[PBE+D3(BJ)] TaSn2Se6 in P-3m1, No. 164: cell length a = 3.709 Å, c-axis length = 18.20 Å, calculated density = 6.831 g/cc, mean distance to the closest neighbouring atom = 2.679 Å
[DFT-LDA] Sr2AlNbO6 in P4/mmm, No. 123, (001)-plane biaxial strain: -0.8%: cell length a = 3.858 Å, c-axis length = 7.740 Å, calculated density = 5.638 g/cc, mean distance to the closest neighbouring atom = 2.053 Å, out-of-plane strain normal to (001) = 0.541 %
[DFT (PBEsol)] PdPtGeSi in Pm, +0.5% biaxial strain in the (001) plane: cell length a = 5.718 Å, b = 3.582 Å, c-axis length = 6.041 Å, calculated density = 10.80 g/cc, mean distance to the closest neighbouring atom = 2.463 Å, minimum first-shell distance around Si = 2.410 Å
[DFT (PBEsol)] NbP in I41md, No. 109: cell length a = 3.319 Å, c-axis length = 11.29 Å, calculated density = 6.618 g/cc, mean distance to the closest neighbouring atom = 2.518 Å, minimum first-shell distance around P = 2.518 Å, d_max from P to its first coordination shell = 2.524 Å [experiment: a = 3.325, c = 11.38 Å (NbP type, room-temperature phase), density 6.5 g/cm³ (tetragonal, 298 K)]
[DFT (PBEsol)] ZnSiO3 in Imm2, No. 44: cell length a = 2.751 Å, b = 10.86 Å, c-axis length = 5.868 Å, calculated density = 5.358 g/cc, mean distance to the closest neighbouring atom = 1.832 Å, minimum first-shell distance around Zn = 1.980 Å [experiment: ZnSiO3 (amorphous): density 3.86 g/cm³ (glass)]
[DFT (PBEsol)] Zr2CdP2 in P4mm, at 10 GPa: cell length a = 4.285 Å, c-axis length = 5.816 Å, calculated density = 5.548 g/cc, mean distance to the closest neighbouring atom = 2.482 Å, Zr-site bond length averaged over the 4 nearest neighbours = 2.564 Å
[DFT (PBEsol)] Na2HfMoO6 in R3, No. 146: cell length a = 5.503 Å, c-axis length = 13.62 Å, calculated density = 5.806 g/cc, mean distance to the closest neighbouring atom = 2.018 Å
[PBE+D3(BJ)] ordered WS1.5Se0.5 in Pmm2, No. 25, [001] axis strained uniaxially by -1%: cell length a = 3.191 Å, b = 12.36 Å, c-axis length = 5.457 Å, calculated density = 8.377 g/cc, mean distance to the closest neighbouring atom = 2.422 Å, minimum first-shell distance around Se = 2.521 Å
[DFT (PBEsol)] ZrSn3S8 in R-3m, No. 166, [0001] axis strained uniaxially by +2.4%: cell length a = 7.298 Å, c-axis length = 18.32 Å, calculated density = 4.148 g/cc, mean distance to the closest neighbouring atom = 2.573 Å, minimum first-shell distance around Zr = 2.589 Å, d_max from Zr to its first coordination shell = 2.589 Å
[r2SCAN meta-GGA] vacancy-ordered double perovskite Cs2SnCl6 in Fm-3m, No. 225: cell length a = 10.46 Å, calculated density = 3.470 g/cc, mean distance to the closest neighbouring atom = 2.731 Å, minimum first-shell distance around Cl = 2.454 Å, d_max from Cl to its first coordination shell = 2.454 Å [experiment: a = 10.382 Å]
[DFT (PBEsol)] Cr4AlGeC2 in P-6m2: cell length a = 2.856 Å, c-axis length = 12.25 Å, calculated density = 6.362 g/cc, mean distance to the closest neighbouring atom = 2.113 Å
[DFT (PBE)] Co4Cu3Al7 in P3m1, No. 156, [11-20] axis strained uniaxially by -1.6%: cell length a = 2.751 Å, c-axis length = 28.35 Å, calculated density = 5.561 g/cc, mean distance to the closest neighbouring atom = 2.472 Å, minimum first-shell distance around Al = 2.434 Å, d_max from Al to its first coordination shell = 2.854 Å
[DFT (PBEsol)] WFe in Cmmm, No. 65: cell length a = 3.131 Å, b = 4.183 Å, c-axis length = 4.080 Å, calculated density = 14.90 g/cc, mean distance to the closest neighbouring atom = 2.571 Å, minimum first-shell distance around Fe = 2.571 Å
[DFT (PBEsol)] tetragonal WSi2 in I4/mmm, No. 139, [001] axis strained uniaxially by -1%: cell length a = 3.210 Å, c-axis length = 7.742 Å, calculated density = 9.994 g/cc, mean distance to the closest neighbouring atom = 2.573 Å, minimum first-shell distance around Si = 2.566 Å, d_max from Si to its first coordination shell = 2.618 Å [experiment: unstrained WSi2 (MoSi2 type (C11b), I4/mmm): density 9.75 g/cm³ (X-ray density); unstrained WSi2 (body-centered tetragonal, I4/mmm): a = 3.22, c = 7.87 Å (X-ray diffraction)]
[DFT (PBEsol)] Ge3N4 in P31c, at 16 GPa: cell length a = 8.007 Å, c-axis length = 5.791 Å, calculated density = 5.659 g/cc, mean distance to the closest neighbouring atom = 1.795 Å, minimum first-shell distance around N = 1.790 Å, d_max from N to its first coordination shell = 1.814 Å [experiment: Ge3N4 (α, P31c) at ambient pressure: a = 8.196, c = 5.93 Å, density 5.25 g/cm³]
[DFT (PBEsol)] ordered In0.2Al0.8N in R-3m, No. 166, (0001)-plane biaxial strain: -1.5%: cell length a = 2.902 Å, c-axis length = 36.59 Å, calculated density = 5.467 g/cc, mean distance to the closest neighbouring atom = 2.048 Å, minimum first-shell distance around In = 2.241 Å, d_max from In to its first coordination shell = 2.241 Å
[DFT (PBEsol)] CoAu2AgSn4 in P2/m, No. 10, [010] axis strained uniaxially by -1%: cell length a = 5.422 Å, b = 4.112 Å, c-axis length = 7.391 Å, calculated density = 10.44 g/cc, mean distance to the closest neighbouring atom = 2.652 Å, minimum first-shell distance around Ag = 2.711 Å
[r2SCAN meta-GGA] Rb5Sr2Bi3 in I4/mmm, No. 139: cell length a = 5.925 Å, c-axis length = 27.15 Å, calculated density = 4.284 g/cc, mean distance to the closest neighbouring atom = 3.700 Å
[DFT (PBE)] zincblende CdS, [111] axis strained uniaxially by -0.75%: cell length a = 5.910 Å, calculated density = 4.649 g/cc, mean distance to the closest neighbouring atom = 2.556 Å, minimum first-shell distance around Cd = 2.556 Å, d_max from Cd to its first coordination shell = 2.560 Å, average lateral strain = 0.221 % [experiment: unstrained CdS (cubic, F-43m): density 4.82 g/cm³; unstrained CdS (zincblende, F-43m): a = 5.82 Å (300 K)]
[DFT (PBE)] ordered Sn0.5Ge0.5O2 in P2/c, No. 13, (001)-plane biaxial strain: +2%: cell length a = 4.710 Å, b = 5.715 Å, c-axis length = 4.986 Å, calculated density = 6.324 g/cc, mean distance to the closest neighbouring atom = 1.937 Å, minimum first-shell distance around Ge = 1.906 Å
[r2SCAN meta-GGA] cubic GeTe in Fm-3m: cell length a = 5.969 Å, calculated density = 6.254 g/cc, mean distance to the closest neighbouring atom = 2.984 Å [experiment: a = 5.996 Å (rock salt), density 6.19 g/cm³ (β, cubic)]
[PBE+D3(BJ)] AlB3N4 in Imm2, No. 44: cell length a = 2.640 Å, b = 12.68 Å, c-axis length = 4.709 Å, calculated density = 2.432 g/cc, mean distance to the closest neighbouring atom = 1.500 Å, minimum first-shell distance around B = 1.367 Å
[DFT (PBEsol)] Ge2Si9C in P3m1, No. 156, (0001)-plane biaxial strain: +1.6%: cell length a = 3.810 Å, c-axis length = 18.57 Å, calculated density = 2.916 g/cc, mean distance to the closest neighbouring atom = 2.270 Å, minimum first-shell distance around Si = 1.922 Å, d_max from Si to its first coordination shell = 2.429 Å
[DFT (PBE)] TaNbRu2 in P4/mmm, -1.2% biaxial strain in the (001) plane: cell length a = 3.028 Å, c-axis length = 6.956 Å, calculated density = 12.39 g/cc, mean distance to the closest neighbouring atom = 2.720 Å, minimum first-shell distance around Nb = 2.841 Å, d_max from Nb to its first coordination shell = 3.028 Å
[DFT (PBE)] LaYTi2O6 in R32, No. 155, at 8 gigapascals: cell length a = 5.562 Å, c-axis length = 13.07 Å, calculated density = 5.969 g/cc, mean distance to the closest neighbouring atom = 2.057 Å, Ti-site bond length averaged over the 6 nearest neighbours = 2.000 Å
[DFT (PBEsol)] NbTi in Pm-3m, No. 221: cell length a = 3.223 Å, calculated density = 6.982 g/cc, mean distance to the closest neighbouring atom = 2.791 Å
[DFT (PBE)] Nb6Fe8Ni8Si7 in Fm-3m, No. 225: cell length a = 11.26 Å
[DFT (PBEsol)] CaSO4 in F-43m, No. 216, at 3 gigapascals: cell length a = 8.313 Å, calculated density = 1.574 g/cc, mean distance to the closest neighbouring atom = 1.582 Å, minimum first-shell distance around Ca = 2.127 Å, d_max from Ca to its first coordination shell = 2.127 Å, ΔV/V0 = -5.275 % [experiment: CaSO4 (CaSO4 II (anhydrite), Cmcm) at ambient pressure: density 2.96 g/cm³]
[DFT (PBEsol)] Ti4WC5 in R-3m, +1% uniaxial strain along [0001]: cell length a = 3.030 Å, c-axis length = 37.75 Å, calculated density = 7.226 g/cc, mean distance to the closest neighbouring atom = 2.148 Å, minimum first-shell distance around Ti = 2.139 Å, d_max from Ti to its first coordination shell = 2.166 Å
[DFT (PBEsol)] LaZn in Pm-3m, No. 221: cell length a = 3.687 Å, calculated density = 6.769 g/cc, mean distance to the closest neighbouring atom = 3.193 Å [experiment: a = 3.758 Å (cubic)]
[DFT (PBE)] Li4MnCo3O8 in R-3m: cell length a = 5.721 Å, c-axis length = 14.09 Å, calculated density = 4.835 g/cc, mean distance to the closest neighbouring atom = 1.986 Å
[DFT (PBEsol)] Mn2NCl in P-4m2: cell length a = 3.165 Å, c-axis length = 5.670 Å, calculated density = 4.657 g/cc, mean distance to the closest neighbouring atom = 1.985 Å